With MACE-MPA-0 (machine-learned potential), we obtain for ScInAlGaO$_{6}$ in R3 an elastic constant C44 of 74.72 GPa, a highest zone-centre vibration of the computed cell of 640.2 cm⁻¹, an energy of mixing from ScInAl2O6 and ScInGa2O6 in the R3 structure of 3.922 meV/atom, a Poisson's ratio (Hill average) of 0.290, a longitudinal speed of sound in a polycrystal of 7.115 km/s and a transverse speed of sound in a polycrystal of 3.868 km/s. With GGA-PBEsol, we obtain for the (110) surface plane of rutile germanium oxide in P4$_{2}$/mnm (6.3 Å film) a surface energy of 0.83 J/m2. Calculations on the point defect $\mathrm{Br_{Te}}$ (site 1 of 2) in a sheet of tungsten telluride (4.17% Br) with GGA-PBEsol yield a density of states within about 0.4 eV of the Fermi level of 0.221 states/eV per atom. Calculations on Sb substituting for Sn in TiSnS3Se in P3m1 (1 in 4) with PET-OMAD-S+D3(BJ) (machine-learned potential) yield a substitution energy of 0.88 eV. With PBE+D3(BJ), we obtain for Pt$_{3}$SSe$_{5}$ in P3m1 a density of states within about 0.4 eV of the Fermi level of 0.242 states/eV per atom. With r²SCAN+D3(BJ), we obtain for HfSnS$_{4}$ in P2/m a volume of 22.9 Å³/atom. Calculations on the (110) surface plane of ordered Mg$_{0.75}$Zn$_{0.25}$O in P4/mmm (4.2 Å film) with rigid-ion Morse (force field) yield a surface energy of 1.07 J/m2. With r²SCAN, we obtain for Na2TaNbO6 in P4mm a calculated band gap of 2.37 eV. Calculations on the point defect $\mathrm{Sb_{Sn}}$ in gamma-tin(II) fluoride (1 in 8) with revPBE yield a net spin moment of the cell of 0.999 μB and a largest spin moment on one atom of 0.289 μB. With GLLB-SC, we obtain for monoclinic HfO2 in P21/c a calculated band gap of 7.04 eV. Experimentally, it has a band gap of 5.7 eV (monoclinic). Calculations on a neutral In interstitial in In3GaAs2Sb2 in Pm (32-atom cell, from the pure elements) with MACE-MPA-0 (machine-learned potential) yield a formation energy of 0.69 eV. With DFT-LDA, we obtain for the (10-10) surface of WTiC2 in R-3m (4.4 Å film) a mean distance to the nearest neighbour of 1.975 Å, a distance between the film's outermost nuclei of 3.316 Å and a shortest distance between two atoms of 1.889 Å. Calculations on ordered In$_{0.75}$Ga$_{0.25}$P in Amm2 with PBE0@PBE yield a calculated widest gap near the Fermi level of 1.956 eV and a calculated gap between filled and empty levels of 1.956 eV. When In0.75Ga0.25P (P63mc) is measured, the band gap is 1.6 eV (nanostructure, 10 K, photoluminescence assigned to band-to-band emission). Calculations on the (010) surface plane of TiCoSi in Pnma (5.5 Å film) with DFT-LDA (remark: doubtful: it includes the strain energy of another functional's geometry) yield a surface energy of 3.01 J/m2. With PET-OMat-S (machine-learned potential), we obtain for the point defect $\mathrm{Co_{Mn}}$ in manganese aluminum boride MAB phase in Cmmm (1 in 10) a substitution energy of 0.54 eV. Calculations on the (100) surface plane of YAgTe$_{2}$ in P$\bar{4}$2$_{1}$m (3.5 Å film) with DFT-LDA yield a calculated band gap of 0.71 eV. Calculations on a freestanding sheet of SnHgS$_{2}$ in R3m (1 layer) with rev-vdW-DF2 yield a formation energy of -0.10 eV/atom. With DFT-LDA, we obtain for W$_{4}$FeCoB$_{4}$ in C2/m a density of states within about 0.4 eV of the Fermi level of 0.526 states/eV per atom. With HSE06@PBE, we obtain for a freestanding sheet of In$_{4}$Te$_{2}$SeS in Cm (2 layers) a calculated smallest direct gap of 1.277 eV. With r²SCAN, we obtain for the neutral point defect $\mathrm{V_{Si}}$ (next to 2 Mo, 5 Si and 3 W) in WMo$_{2}$Si$_{6}$ in C222 (36-atom cell) a calculated gap between filled and empty levels of 0.000 eV. With revPBE, we obtain for the neutral point defect $\mathrm{V_{Cr}}$ in TiCrC$_{2}$ in R$\bar{3}$m (28-atom cell, from the pure elements) (remark: doubtful: it includes the strain energy of another functional's geometry) a formation energy of 4.41 eV. Calculations on the neutral point defect $\mathrm{V_{Pt}}$ in L12 Pt$_{3}$Fe in Pm$\bar{3}$m (32-atom cell) with GGA-PBEsol yield a density of states within about 0.4 eV of the Fermi level of 0.983 states/eV per atom, a spin polarisation near the Fermi level of -31.17 %, a net spin moment of the cell of 33.75 μB and a largest spin moment on one atom of 3.290 μB. With GGA-PBEsol, we obtain for the (110) surface plane of CsCl-type HfCo (8.8 Å film) (remark: not the ground state; doubtful) a density of states within about 0.2 eV of the Fermi level of 0.700 states/eV per atom and a largest spin moment on one atom of 0.000 μB. With r²SCAN, we obtain for N substituting for C (next to 3 Nb and 2 Ta) in TaNbC2 in P-6 (5.56% N) (remark: doubtful: the cells may differ in a second way, such as a distortion that only some of them made, so their differences needn't come from the stated change) a lattice constant a of 5.309 Å, a lattice constant c of 5.986 Å, a mean distance from the doped site to its 5 nearest neighbours of 2.176 Å and a change in volume per atom of -0.294 %.